M'-yttrium orthotantalate, +1.6% biaxial strain in the (001) plane, other dimensions held by PBE => total (electronic + ionic) dielectric constant 23.2
InBP2 [No. 156] by PET-MAD-S 1.6 (machine-learned potential) => minimum optical phonon frequency ω_min at the Γ point (imaginary modes negative) 96.81 cm-1
Co9PtNi2 [P4/mmm], +1.5% biaxial strain in the (001) plane by LDA => magnetization M 1.34 Bohr magnetons per atom
WMo3Te8 [Imm2], +1% uniaxial strain along [001] by rev-vdW-DF2 => mean atomic volume 25.5 Å3/atom
CuFeOTe [P4/nmm] by rev-vdW-DF2 => mean atomic volume 18.0 Å3/atom
tetrairon mononitride [No. 221] by PBEsol => near-Fermi-level density of states (DOS, window half-width ≈ 0.2 eV) 1.208 states/eV per atom, DOS spin polarization near EF -35.67 %, G_VRH 63.79 GPa, modulus of elasticity (Hill average) 169.2 GPa, elastic stiffness constant C12 101.8 GPa, elastic stiffness constant C44 50.22 GPa [measured: Young's modulus = 159 GPa (powder, nanoindentation)]
NiAs-type chromium monoantimonide by PBEsol => magnetization M 1.30 Bohr magnetons per atom
SrFI [No. 129] by PBE => total (electronic + ionic) dielectric constant 7.2
In3AlP2Sb2 [Amm2] by PBE => ρ 4.751 g/cc, mean nearest-neighbour distance 2.595 Å, cell parameter a 4.390 Å, length of lattice vector b 8.687 Å, cell parameter along the c axis 12.41 Å, mean bond length between the In site and its 4 nearest neighbours 2.715 Å
K2Be2AsSb [P-6m2] by PET-OMAD-S (machine-learned potential) => mean atomic volume 24.6 Å3/atom
In4Te2SeS [P3m1], +1.5% biaxial strain in the (0001) plane, other dimensions held by PBE+D3(BJ) => E(ε) − E(0) 2.481 meV atom⁻¹, direction-averaged in-plane stress σip (positive for tension) 1.074 GPa
ZnMn3O7 [No. 148], +1% biaxial strain in the (0001) plane by MACE-MPA-0 (machine-learned potential) => E(ε) − E(0) 2.352 meV atom⁻¹, direction-averaged in-plane stress σip (positive for tension) 3.260 GPa
RuFeAl2 [No. 123], at 4 GPa by PBE => volume strain εV -2.110 %
CoPtCu2 [No. 47] by EAM (force field) => G_VRH 52.09 GPa, modulus of elasticity (Hill average) 141.8 GPa, Poisson's ratio (Hill) 0.361, polycrystalline P-wave velocity 4.248 km s⁻¹, transverse acoustic velocity vT in polycrystalline form 1.979 km s⁻¹, ΘD (elastic) 290.6 K
MnCoSeTe [No. 156], +0.5% uniaxial strain along [0001] by PBEsol => magnetization M 0.77 Bohr magnetons per atom
Ru2CoPdSi8 [P4mm] by PBE => computed E_gap 0.00 eV